Within SevenNet-0 (machine-learned potential), NiRuGe₂ (space group No. 4) (+1.5% biaxial strain in the (010) plane) is found to have a volume of 14 Å³ per atom.

Ni4AgCuSn2 (space group P4/mmm) (+1% uniaxial strain along [100]) was studied in DFT-PBE, where its volume equals 14 Å³ per atom.

HfZrO4 (space group I41/a) (+0.5% uniaxial strain along [001]) was studied in SevenNet-l3i5 (machine-learned potential), where its volume equals 12 Å³ per atom.

Within DFT-PBEsol, rutile VO₂ (-2.4% biaxial strain in the (110) plane) is found to have a volume of 9 Å³ per atom. As measured, unstrained VO2 (P42/mnm) has a volume of 9.77 Å³/atom (diffraction).

AlInO₃ (space group No. 155) (-2.25% biaxial strain in the (11-20) plane) was studied in MACE-MPA-0 (machine-learned potential), where its volume equals 11 Å³ per atom.

CrHfN₂ (space group No. 164) was studied in PET-OMat-S (machine-learned potential), where its volume equals 11 Å³ per atom.

Within PET-OMAD-S (machine-learned potential), Mg₂Ca (space group No. 139) is found to have a volume of 28 Å³ per atom. When Mg2Ca (P63/mmc) is measured, the volume is 28.74 Å³/atom (293 K, diffraction).

W₃NbS₈ (space group No. 6) was studied in rev-vdW-DF2, where its volume equals 18 Å³ per atom.

Mn₄O₃F₉ (space group No. 5) was studied in PBE+U, where its volume equals 12 Å³ per atom.

Within PBE+U, CoAuPO₄ (space group No. 63) is found to have a volume of 12 Å³ per atom.

Within GFN1-xTB (tight binding), Ge3Si5 (space group Cm) is found to have a volume of 23 Å³ per atom.

ordered Ta₀.₈Nb₀.₂C (space group No. 166) was studied in SevenNet-0 (machine-learned potential), where its volume equals 11 Å³ per atom.

wurtzite CdSe was studied in DFT (r2SCAN), where its volume equals 29 Å³ per atom. Experiment gives it a volume of 28.05 Å³/atom (diffraction).

Within GFN1-xTB (tight binding), ordered Si₀.₅Sn₀.₅ (space group No. 225) is found to have a volume of 20 Å³ per atom.

Within DFT-PBEsol, Sn₂FeMn₅ (space group No. 38) (at 5 GPa) is found to have a volume of 13 Å³ per atom.

ordered Ta₀.₅Nb₁.₅AsBi (space group No. 8) (-3% biaxial strain in the (010) plane) was studied in DFT-PBEsol, where its volume equals 19 Å³ per atom.